Calculated properties

## Ba2NbN3 (C2/c)
r2SCAN shifted to the HSE06 gap results
refractive index at 589 nm nearly normal to the bc plane: 2.53
refractive index at 589 nm for light polarized along b: 2.60
principal index of refraction at λ = 589 nm with vibration direction 9° from c: 2.61

## Fe2VSe4 (Cm)
r2SCAN shifted to the HSE06 gap results
refractive index at 589 nm nearly normal to the bc plane: 3.17
refractive index at 589 nm for light polarized along b: 3.47
principal index of refraction at λ = 589 nm with vibration direction 5° from c: 3.61

## KPbSb (P63mc)
r2SCAN shifted to the HSE06 gap + SOC results
refractive index at 589 nm (E ⊥ c): 4.08
real part of the refractive index for E ∥ c at 589 nm: 2.92

## Li3CeY2Te6 (C2/m)
r2SCAN+rVV10 shifted to the HSE06 gap results
RI (λ = 589 nm, ⊥ ab plane): 2.60
refractive index along the a axis at 589 nm: 2.72
refractive index at 589 nm for light polarized along b: 2.72

## LiMn2(P2O7)2 (P1)
r2SCAN+U shifted to the HSE06 gap results
refractive index for 589 nm light polarised at an angle of 44° to the b-axis: 1.62
principal index of refraction at λ = 589 nm with vibration direction 40° from c: 2.00
refractive index for 589 nm light polarised at an angle of 47° to the b-axis: 2.30

## C8H8Br2CoN4 (I4122)
r2SCAN+rVV10 shifted to the HSE06 gap results
refractive index at 589 nm (E ⊥ c): 1.81
real part of the refractive index for E ∥ c at 589 nm: 1.80

## Sr4TeS3 (R-3m)
r2SCAN+rVV10 shifted to the HSE06 gap results
refractive index at 589 nm (E ⊥ c): 2.29
real part of the refractive index for E ∥ c at 589 nm: 2.28

## K2Si4O9 (P63/m)
r2SCAN shifted to the HSE06 gap results
refractive index at 589 nm (E ⊥ c): 1.61
real part of the refractive index for E ∥ c at 589 nm: 1.62
measured: K2Si4O9 (amorphous): refractive index 1.495 (at 589 nm)

## BaAg2SnTeS3 (P1)
r2SCAN+rVV10 shifted to the HSE06 gap results
refractive index n at 34° from [100] (λ = 589 nm): 2.70
refractive index for 589 nm light polarised at an angle of 26° to the b-axis: 2.93
principal index of refraction at λ = 589 nm with vibration direction 43° from c: 3.07

## CaCuScSeS2 (Cmcm)
r2SCAN shifted to the HSE06 gap results
refractive index along the a axis at 589 nm: 2.89
refractive index at 589 nm for light polarized along b: 2.79
real part of the refractive index for E ∥ c at 589 nm: 3.01

## Cs2LiScAs2 (Ibam)
r2SCAN+rVV10 shifted to the HSE06 gap results
refractive index along the a axis at 589 nm: 2.82
refractive index at 589 nm for light polarized along b: 2.74
real part of the refractive index for E ∥ c at 589 nm: 3.26

## Gd6TeO12 (R-3)
r2SCAN shifted to the HSE06 gap results
refractive index at 589 nm (E ⊥ c): 2.01
real part of the refractive index for E ∥ c at 589 nm: 1.99

## Rb2CaCe2S6 (C2/m)
r2SCAN+rVV10 shifted to the HSE06 gap results
RI (λ = 589 nm, ⊥ ab plane): 2.17
refractive index at 589 nm for light polarized along b: 2.51
refractive index along the a axis at 589 nm: 2.52

## Zr2ON2 (C2)
r2SCAN shifted to the HSE06 gap results
principal index of refraction at λ = 589 nm with vibration direction 35° from c: 2.67
refractive index at 589 nm for light polarized along b: 2.81
refractive index n at 16° from [100] (λ = 589 nm): 2.84

## titanium dioxide (Pnma)
r2SCAN shifted to the HSE06 gap results
refractive index along the a axis at 589 nm: 2.31
refractive index at 589 nm for light polarized along b: 2.46
real part of the refractive index for E ∥ c at 589 nm: 2.08
measured: TiO2 (P42/mnm): refractive index 2.56 (at 671 nm, in the basal plane); TiO2 (phase not stated): refractive index 2.6298 (at 2500 nm, along c)

## TlCdHfF7 (Cmcm)
r2SCAN shifted to the HSE06 gap results
refractive index along the a axis at 589 nm: 1.63
refractive index at 589 nm for light polarized along b: 1.64
real part of the refractive index for E ∥ c at 589 nm: 1.63

## Li4Lu2O5 (Cmmm)
r2SCAN shifted to the HSE06 gap results
refractive index along the a axis at 589 nm: 1.82
refractive index at 589 nm for light polarized along b: 1.82
real part of the refractive index for E ∥ c at 589 nm: 1.81

## LiAc2CoO6 (I4/mmm)
r2SCAN+U shifted to the HSE06 gap results
refractive index at 589 nm (E ⊥ c): 3.47
real part of the refractive index for E ∥ c at 589 nm: 3.21

## MgCoTi(PO4)3 (R3c)
r2SCAN+U shifted to the HSE06 gap results
refractive index at 589 nm (E ⊥ c): 1.92
real part of the refractive index for E ∥ c at 589 nm: 1.89

## RbZnIBr2 (P2_1/m)
r2SCAN+rVV10 shifted to the HSE06 gap results
refractive index at 589 nm for light polarized along b: 1.80
real part of the refractive index for E ∥ c at 589 nm: 1.83
RI (589 nm, ⊥ bc plane): 1.90

## copper(II) tantalate (Immm)
r2SCAN shifted to the HSE06 gap results
refractive index along the a axis at 589 nm: 2.37
refractive index at 589 nm for light polarized along b: 2.14
real part of the refractive index for E ∥ c at 589 nm: 2.15

## neodymium tungstate (C2/c)
r2SCAN shifted to the HSE06 gap results
refractive index at 589 nm for light polarized along b: 2.00
refractive index n at 30° from [100] (λ = 589 nm): 2.04
principal index of refraction at λ = 589 nm with vibration direction 10° from c: 2.06

## SrTiGe2O7 (C2)
r2SCAN shifted to the HSE06 gap results
refractive index at 589 nm for light polarized along b: 1.92
principal index of refraction at λ = 589 nm with vibration direction 15° from c: 1.93
refractive index n at 24° from [100] (λ = 589 nm): 1.96

## K2MnP2S7 (P-1)
r2SCAN+rVV10 shifted to the HSE06 gap results
principal index of refraction at λ = 589 nm with vibration direction 33° from c: 2.23
refractive index n at 45° from [100] (λ = 589 nm): 2.53
refractive index for 589 nm light polarised at an angle of 48° to the b-axis: 2.66

## CsBiCdBr6 (P312)
r2SCAN+rVV10 shifted to the HSE06 gap results
refractive index at 589 nm (E ⊥ c): 2.00
real part of the refractive index for E ∥ c at 589 nm: 1.97

## CsGeP (P6_3mc)
r2SCAN+rVV10 shifted to the HSE06 gap results
refractive index at 589 nm (E ⊥ c): 3.70
real part of the refractive index for E ∥ c at 589 nm: 3.17

## Sr5In2P6 (Pbam)
r2SCAN+rVV10 shifted to the HSE06 gap results
refractive index along the a axis at 589 nm: 3.34
refractive index at 589 nm for light polarized along b: 3.89
real part of the refractive index for E ∥ c at 589 nm: 3.32

## CsBa2ReO6 (R-3)
r2SCAN shifted to the HSE06 gap results
refractive index at 589 nm (E ⊥ c): 2.16
real part of the refractive index for E ∥ c at 589 nm: 2.18

## BiCu3Se3 (R-3)
r2SCAN shifted to the HSE06 gap results
refractive index at 589 nm (E ⊥ c): 4.77
real part of the refractive index for E ∥ c at 589 nm: 5.24

## Ga7Te10 (R32)
r2SCAN+rVV10 shifted to the HSE06 gap results
refractive index at 589 nm (E ⊥ c): 3.44
real part of the refractive index for E ∥ c at 589 nm: 3.62

## iron(II) fluoride (Pbcn)
r2SCAN+U shifted to the HSE06 gap results
refractive index along the a axis at 589 nm: 1.54
refractive index at 589 nm for light polarized along b: 1.56
real part of the refractive index for E ∥ c at 589 nm: 1.56
measured: FeF2 (P42/mnm): refractive index 1.518 (at 589 nm, in the basal plane); FeF2 (tetragonal, P42/mnm): refractive index 1.524 (single crystal, at 589 nm, along c, 298 K)

## C26H24Cl6N2O2Pt (P-1)
r2SCAN+rVV10 shifted to the HSE06 gap results
refractive index n at 22° from [100] (λ = 589 nm): 1.77
principal index of refraction at λ = 589 nm with vibration direction 43° from c: 2.10
refractive index for 589 nm light polarised at an angle of 28° to the b-axis: 2.33